Simulation summary

Q: What does r²SCAN give for Mg2HfZrN4 (P2/m) (-1% biaxial strain in the (001) plane)?
A: The atomic volume is 11.2 Å3/atom.

Task: estimate the WC result for orthorhombic MnFe3Ni8 (Fmmm).
Answer: net magnetization 1.35 μ_B/atom

Task: estimate the TASK result for rhombohedral CdSnO3 (R-3c).
Answer: electron effective mass 0.22 m_e

Task: estimate the GGA-PBEsol result for SrPbTe2 (P4/mmm) (on the lattice of CaPbTe2).
Answer: bulk modulus B_0 53 GPa

Q: What does LDA give for In3GaAs2Sb2 (Fmm2) (-0.75% biaxial strain in the (001) plane)?
A: The strain-induced change in total energy is 0.804 meV per atom and the ⟨σ_∥⟩ (tension positive) is -0.597 GPa.

Q: What does PET-MAD-S 1.6 (machine-learned potential) give for orthorhombic Ti2NbN3 (Immm)?
A: The VRH shear modulus G is 130.6 GPa, the E_VRH is 336.5 GPa, the Hill-averaged Poisson ratio is 0.288, the v_L (polycrystal) is 8.265 km s⁻¹, the aggregate shear-wave velocity V_S is 4.506 km s⁻¹ and the Debye temperature (elastic) is 696.2 K.

Task: estimate the TM result for rhombohedral LiNi5 (R32) (ferromagnetically ordered) (remark: doubtful: it includes the strain energy of another functional's geometry).
Answer: ΔH_f 0.06 eV/atom

Q: What does LDA give for La2CuN3 (Immm) (+2.4% biaxial strain in the (100) plane)?
A: The net magnetization is 0.00 μ_B/atom.

In experiments on Cu3AsS4 (phase not stated), the formation enthalpy is -172.2 kJ/mol (298 K, EMF).
Task: estimate the GGA-PBEsol result for cubic Cu3AsS4 (P-43m).
Answer: ΔH_f 0.00 eV/atom

Q: What does GGA-PBEsol give for monoclinic Mg3ZnS3Te (Pm)?
A: The atomic volume is 23.9 Å3/atom.

Task: estimate the PET-OMAD-S (machine-learned potential) result for orthorhombic VCrB2 (Amm2) (+0.75% isotropic strain within the (001) plane).
Answer: atomic volume 8.6 Å3/atom

Q: What does TPSS give for orthorhombic CO2 (Pnma) (under 1 GPa)?
A: The calculated E_g is 7.13 eV.

Task: estimate the MGGAC result for Co3PdNi4 (C2/m) (remark: doubtful: the run may have ended in a false, metastable or unconverged electronic or spin state).
Answer: net magnetization 1.10 μ_B/atom

Task: estimate the mBJ result for trigonal SrMg2As2O8 (P-3).
Answer: calculated E_g 6.38 eV

Task: estimate the vdW-DF result for trigonal K2NaTa3O9 (P-3m1) (-1.6% isotropic strain within the (0001) plane).
Answer: calculated direct band gap 2.462 eV

Q: What does GGA-PBEsol give for MnGe4Se5 (Immm)?
A: The largest on-site spin moment is 4.207 μB.

Task: estimate the HSE06 result for orthorhombic Sc2S2Te (Immm) (-1.5% isotropic strain within the (001) plane).
Answer: a 3.848 Å, unit cell dimension b 5.014 Å, unit cell dimension c 12.79 Å, crystallographic density D_x 3.791 g/cm3, mean nearest-neighbour (NN) spacing 2.607 Å and minimum first-shell distance around Te 2.891 Å

Task: estimate the MACE-MPA-0 (machine-learned potential) result for trigonal InAl5As3Sb3 (P3m1) (remark: without LO-TO splitting).
Answer: maximum zone-center phonon frequency (no LO-TO splitting) 339 1/cm

Task: estimate the SCAN+rVV10 result for trigonal TiMnCrO6 (P312) (remark: not the ground state).
Answer: DOS near E_F (about ±0.2 eV) 0.348 states/eV per atom, degree of spin polarisation around E_F 100 % and largest on-site spin moment 2.694 μB

Q: What does r²SCAN give for Sn2Ge3Se2Te3 (Imm2)?
A: The atomic volume is 28.3 Å3/atom.

Task: estimate the r²SCAN result for rhombohedral Zr2Mn3Al (R-3m) (under 5 GPa).
Answer: a 4.873 Å, unit cell dimension c 12.55 Å, crystallographic density D_x 7.222 g/cm3, mean nearest-neighbour (NN) spacing 2.592 Å and average distance from the Al site to its 6 nearest neighbors 2.521 Å

Task: estimate the GGA-PBEsol result for tetragonal NiPd2Co (I4/mmm).
Answer: net magnetization 0.81 μ_B/atom

Task: estimate the GGA-PBEsol result for trigonal LaBiCu2O4 (P-3m1) (at the lattice parameters of LaYCu2O4).
Answer: electron effective mass 0.76 m_e

Task: estimate the r2SCAN+rVV10 result for trigonal HfVSe3Te (P3m1).
Answer: ΔH_f -1.08 eV/atom

Q: What does PET-MAD-S 1.6 (machine-learned potential) give for CaZnGa3 (I-4m2)?
A: The elastic tensor component C44 is 24.32 GPa, the Hill-averaged Poisson ratio is 0.278, the v_L (polycrystal) is 4.286 km s⁻¹, the aggregate shear-wave velocity V_S is 2.378 km s⁻¹ and the Debye temperature (elastic) is 294.8 K.

In the lab, unstrained NiTi (phase not stated) shows a density of 6450 kg/m³. In the lab, unstrained NiTi (P-3) shows a = 7.341, c = 5.27 Å (diffraction).
Task: estimate the r²SCAN result for NiTi (P-3) (+1% biaxial strain in the (0001) plane).
Answer: a 7.285 Å, unit cell dimension c 5.255 Å, crystallographic density D_x 6.593 g/cm3, mean nearest-neighbour (NN) spacing 2.474 Å, minimum first-shell distance around Ni 2.394 Å and first-shell Ni bond distance (max.) 3.046 Å

Task: estimate the HSE06 result for tetragonal SrMnP (P4/nmm) (under 3 GPa) (remark: doubtful: the cell isn't fully relaxed).
Answer: DOS near E_F (about ±0.2 eV) 0.400 states/eV per atom, degree of spin polarisation around E_F -38.09 % and largest on-site spin moment 3.767 μB

Q: What does HSE06 give for BaAg2GeS3Se (P21) (-1% biaxial strain in the (100) plane)?
A: The first-shell Se bond distance (max.) is 2.878 Å and the out-of-plane strain normal to (100) is 1.573 %.

Task: estimate the GGA-PBEsol result for Li3NbS3Se (R3m).
Answer: electron effective mass 1.76 m_e

Q: What does r²SCAN give for hexagonal Fe6In2SnSb (P-6m2) (spin polarisation off)?
A: The atomic volume is 15.2 Å3/atom.

Task: estimate the SevenNet-0 (machine-learned potential) result for monoclinic Rb3SiTe3 (C2/m) (at the lattice parameters of K3SiTe3).
Answer: VRH shear modulus G 6.41 GPa, E_VRH 16.96 GPa, Hill-averaged Poisson ratio 0.323, v_L (polycrystal) 2.462 km s⁻¹, aggregate shear-wave velocity V_S 1.259 km s⁻¹ and Debye temperature (elastic) 123.7 K

Task: estimate the HSE06 result for hexagonal Ta2GaC (P6_3/mmc) (under 15 GPa).
Answer: calculated E_g 0.00 eV